Q: What does SevenNet-l3i5 (machine-learned potential) give for Sr2Mn2OS2F2 (space group I4/mmm, tetragonal)?
A: The average volume per atom is 17.8 Å³ per atom.

Task: estimate the r2SCAN meta-GGA result for TaAsO5 (space group P4/nmm) (-2.4% uniaxial strain along [110]).
Answer: average volume per atom 12.7 Å³ per atom

As measured, unstrained MgWO4 (P2/c) has a volume of 11.00 Å³/atom (diffraction).
Task: estimate the HSE06 hybrid DFT result for monoclinic MgWO4 (biaxial ε∥ = -2%, (001) plane).
Answer: average volume per atom 10.6 Å³ per atom

Q: What does HSE06 hybrid DFT give for ScNi4Cu (space group F-43m, cubic)?
A: The average volume per atom is 12.3 Å³ per atom.

Task: estimate the r2SCAN meta-GGA result for VPdGeSi (space group Pmn21).
Answer: average volume per atom 14.7 Å³ per atom

Task: estimate the HSE06 hybrid DFT result for YAsV2O8 (space group I-4m2, tetragonal).
Answer: average volume per atom 12.6 Å³ per atom

Task: estimate the r2SCAN meta-GGA result for Cd3Nb2O8 (space group C2/m, monoclinic).
Answer: average volume per atom 14.3 Å³ per atom

Task: estimate the r2SCAN meta-GGA result for ordered In0.5Al0.5P (space group C2/m, monoclinic).
Answer: average volume per atom 18.4 Å³ per atom

Q: What does r2SCAN meta-GGA give for AlGeP (space group P3m1)?
A: The average volume per atom is 21.3 Å³ per atom.

Task: estimate the MACE-MPA-0 (machine-learned potential) result for CaYZn4 (space group Immm, orthorhombic).
Answer: average volume per atom 21.1 Å³ per atom

Q: What does HSE06 hybrid DFT give for Ti2Rh (space group I4/mmm, tetragonal) (-1% [001] uniaxial strain)?
A: The average volume per atom is 15.0 Å³ per atom.

Q: What does MS0 give for TiIrZnAl (space group F-43m, cubic)?
A: The average volume per atom is 14.2 Å³ per atom.

Task: estimate the HSEsol result for La2Ru2GeSi (space group P4mm) (at 4 GPa).
Answer: average volume per atom 20.2 Å³ per atom

As measured, CrB (Cmcm) has a volume of 8.55 Å³/atom (diffraction).
Q: What does MS-B86bl give for CrB (space group Cmcm)?
A: The average volume per atom is 8.3 Å³ per atom.

Task: estimate the DFT (PBEsol) result for CaRuNiO6 (space group P312, trigonal).
Answer: average volume per atom 11.8 Å³ per atom

Task: estimate the AM05 result for Hf3ZrCN3 (space group Pm-3m).
Answer: average volume per atom 11.7 Å³ per atom

Task: estimate the HSE06 hybrid DFT result for K6OTe2 (space group Fm-3m, cubic).
Answer: average volume per atom 34.5 Å³ per atom

Task: estimate the r2SCAN meta-GGA result for AlBAs2 (space group P-4m2, tetragonal) (biaxial ε∥ = -1%, (100) plane).
Answer: average volume per atom 17.8 Å³ per atom

Task: estimate the HSE06 hybrid DFT result for CdHg2ZnS4 (space group Cm) (-1.5% uniaxial strain along [100]).
Answer: average volume per atom 24.1 Å³ per atom

When CoO2 (Cm) is measured, the volume is 10.12 Å³/atom (diffraction).
Q: What does HSE06+D3(BJ) give for O3-CoO2?
A: The average volume per atom is 10.0 Å³ per atom.

Task: estimate the HSE06 hybrid DFT result for W2CoCu (space group Pmm2, orthorhombic).
Answer: average volume per atom 13.2 Å³ per atom

Q: What does MACE-MPA-0 (machine-learned potential) give for VCu3 (space group Pm-3m)?
A: The average volume per atom is 12.8 Å³ per atom.

Task: estimate the WC result for Cu3Ag (space group I4/mmm, tetragonal).
Answer: average volume per atom 12.7 Å³ per atom

Q: What does DFT (PBEsol) give for Al4P2AsSb (space group Amm2, orthorhombic) (biaxial ε∥ = +1.5%, (001) plane)?
A: The average volume per atom is 23.4 Å³ per atom.